cubic Cu3WO6 in Pa-3, No. 205
functional: r2SCAN+U
atomic volume: 11.7 Å³/atom
experiment: volume 11.75 Å³/atom (diffraction)

Sr2Y2Al3TaO12 in Pc
functional: DFT-r2SCAN
atomic volume: 11.1 Å³/atom

triclinic In5BiSe in P-1, No. 2
functional: DFT-r2SCAN
atomic volume: 28.1 Å³/atom

monoclinic Rh2SbTe6 in C2/m, No. 12, NSP calculation
functional: r2SCAN+rVV10
atomic volume: 26.3 Å³/atom